Calculated properties

ordered Zn0.5Cd0.5Se [R3m] was studied in Stillinger-Weber (force field), where its V/N equals 25.1 Å^3/atom. LiNbO3-type magnesium metasilicate was studied in rigid-ion Morse (force field), where its V/N equals 8.9 Å^3/atom. As measured, MgSiO3 (Pbca) has a volume of 10.43 Å³/atom (diffraction). VInLi4O6 [Cm] was studied in PET-OMAD-S+D3(BJ) (machine-learned potential), where its V/N equals 11.1 Å^3/atom. tantalum arsenide [I41md] was studied in PBE, where its V/N equals 17.6 Å^3/atom. Within PBEsol, HgKSb [P63/mmc] is found to have a V/N of 33.5 Å^3/atom. Within PBE+D3(BJ), BiSbI6 [R3] is found to have a V/N of 41.3 Å^3/atom. Within PBE, NiTiSi [F-43m] is found to have a V/N of 14.4 Å^3/atom. Experiment gives NiTiSi (Pnma) a volume of 13.19 Å³/atom (diffraction). Al3NPAs [P3m1] was studied in PBEsol, where its V/N equals 17.6 Å^3/atom. Within MACE-MPA-0 (machine-learned potential), ZnCdSSe [P3m1] is found to have a V/N of 24.9 Å^3/atom. ZnCd4S4Te [I-4m2] was studied in AM05 (remark: doubtful: the pseudopotential, basis or grid may have caused an error), where its V/N equals 26.1 Å^3/atom. cadmium oxide [Fm-3m] was studied in PBE, where its V/N equals 13.6 Å^3/atom. Measurements on CdO (Fm-3m) find a volume of 12.94 Å³/atom (diffraction). Within PBEsol, α-quartz-type gallium arsenate [P3121] is found to have a V/N of 13.8 Å^3/atom. As measured, it has a volume of 13.61 Å³/atom (173 K, diffraction).